Computed values

hexagonal Na3Sb in P63/mmc by GW (G₀W₀@PBEsol) -> calculated band gap 1.02 eV [experimental value: band gap = 1.1 eV (hexagonal, Na3As type, n-type)]
MnRu₄ in R3̄m by LDA (VWN) -> calculated band gap 0.00 eV
ScAlN₂ in P3m1 by r²SCAN -> calculated band gap 3.50 eV
wurtzite cadmium monosulfide in P6₃mc by HSE06 -> calculated band gap 2.30 eV [experimental value: band gap = 2.42 eV]